DFT-PBEsol run on HgCdMgS3 (Imm2) (remark: doubtful) finished: mean electronic relative permittivity = 6.465, long-wavelength refractive index (mean over directions) = 2.543
DFT-PBEsol run on MgBeSe2 (I-42d) finished: mean electronic relative permittivity = 5.526, long-wavelength refractive index (mean over directions) = 2.351, birefringence (extraordinary less ordinary index) = -0.010
DFT-r2SCAN run on AlInP2 (I-42d) finished: mean electronic relative permittivity = 8.358, long-wavelength refractive index (mean over directions) = 2.891; vs experimental value: AlInP2 (alloy, F-43m): refractive index = 2.9251 (film, at 1735.21 nm, spectroscopic ellipsometry at 1.735 µm)
DFT-PBEsol run on Cs4I3F (Pm-3m) finished: mean electronic relative permittivity = 2.685, long-wavelength refractive index (mean over directions) = 1.639, birefringence (extraordinary less ordinary index) = 0.000
DFT-r2SCAN run on BeMg3Te4 (Cm) finished: mean electronic relative permittivity = 5.436, long-wavelength refractive index (mean over directions) = 2.332
PBEsol+D3(BJ)-ATM run on SnBaN2 (I-42d) finished: mean electronic relative permittivity = 7.025, long-wavelength refractive index (mean over directions) = 2.650
DFT-PBEsol run on BiYK2Se4 (P2/m) finished: mean electronic relative permittivity = 7.045, long-wavelength refractive index (mean over directions) = 2.654
DFT-r2SCAN run on Cs2Ge2O3 (R-3m), on the lattice of Cs2Sn2O3 (remark: doubtful) finished: mean electronic relative permittivity = 4.201, long-wavelength refractive index (mean over directions) = 2.050
DFT-PBEsol run on Ga2Se3 (gallium sesquiselenide) (I41md) finished: mean electronic relative permittivity = 6.254, long-wavelength refractive index (mean over directions) = 2.501, birefringence (extraordinary less ordinary index) = -0.101; vs experimental value: Ga2Se3 (F-43m): refractive index = 2.7 (Wemple-DiDomenico fit to the index from reflectance below the gap); Ga2Se3 (phase not stated): electronic permittivity = 8.9
DFT-PBEsol run on Ba2SbAsO6 (Fm-3m) finished: mean electronic relative permittivity = 7.709, long-wavelength refractive index (mean over directions) = 2.776, birefringence (extraordinary less ordinary index) = 0.000
AM05 run on BaO3 (Aea2) finished: mean electronic relative permittivity = 3.165, long-wavelength refractive index (mean over directions) = 1.779
DFT-PBEsol run on InGaAlN3 (Cm) (remark: doubtful) finished: mean electronic relative permittivity = 6.209, mean lattice thermal conductivity at 300 K = 69.77 W/(m K), mean lattice thermal conductivity at 300 K with a single isotope of each element = 71.39 W/(m K), long-wavelength refractive index (mean over directions) = 2.492
DFT-PBEsol run on AlGa3P2As2 (R3m), biaxially strained by +1% in the (11-20) plane (remark: doubtful) finished: mean electronic relative permittivity = 11.32, long-wavelength refractive index (mean over directions) = 3.365
DFT-PBEsol run on RaS (Fm-3m) finished: mean electronic relative permittivity = 4.863, long-wavelength refractive index (mean over directions) = 2.205, birefringence (extraordinary less ordinary index) = 0.000
r2SCAN+D4 run on LaSeO3F (P-1), -3% uniaxial strain along [001] finished: mean electronic relative permittivity = 2.885, long-wavelength refractive index (mean over directions) = 1.699
AM05 run on Ti2HgZnO6 (R3), uniaxial strain ∥ [0001]: +2.4% finished: mean electronic relative permittivity = 6.512, long-wavelength refractive index (mean over directions) = 2.552, birefringence (extraordinary less ordinary index) = -0.159
DFT-PBEsol run on RbNaCdO2 (C2/m) (remark: doubtful) finished: mean electronic relative permittivity = 4.072, long-wavelength refractive index (mean over directions) = 2.018
r2SCAN+D3(BJ) run on HgCdZnAsI3 (Pm) (remark: doubtful) finished: mean electronic relative permittivity = 5.913, long-wavelength refractive index (mean over directions) = 2.432
DFT-PBEsol run on Cs3NaMoWO8 (P3m1) finished: mean electronic relative permittivity = 2.901, long-wavelength refractive index (mean over directions) = 1.703, birefringence (extraordinary less ordinary index) = 0.040
DFT-PBEsol run on SnGa2ZnN4 (I-4) (remark: doubtful) finished: mean electronic relative permittivity = 7.309, long-wavelength refractive index (mean over directions) = 2.704
DFT-r2SCAN run on Zn2SSe (I-42d) finished: mean electronic relative permittivity = 5.915, long-wavelength refractive index (mean over directions) = 2.432, birefringence (extraordinary less ordinary index) = 0.002
DFT-PBEsol run on AgNa2P (Cmcm) (remark: doubtful) finished: mean electronic relative permittivity = 10.75, mean lattice thermal conductivity at 300 K = 1.728 W/(m K), mean lattice thermal conductivity at 300 K with a single isotope of each element = 1.730 W/(m K), long-wavelength refractive index (mean over directions) = 3.278
DFT-PBEsol run on CdSe (cadmium(II) selenide) (R3m), in the CdS lattice (remark: doubtful) finished: mean electronic relative permittivity = 7.482, long-wavelength refractive index (mean over directions) = 2.735; vs experimental value: unstrained CdSe (hexagonal, 6mm, P63mc): refractive index = 2.54 (at 1150 nm, uniaxial); unstrained CdSe (wurtzite, P63mc): electronic permittivity = 6.1 (directional average)
DFT-r2SCAN run on SnIn2Te4S (P1) (remark: doubtful: it relaxed to a cell whose proportions differ from the given one's by over 8%) finished: mean electronic relative permittivity = 7.591, long-wavelength refractive index (mean over directions) = 2.755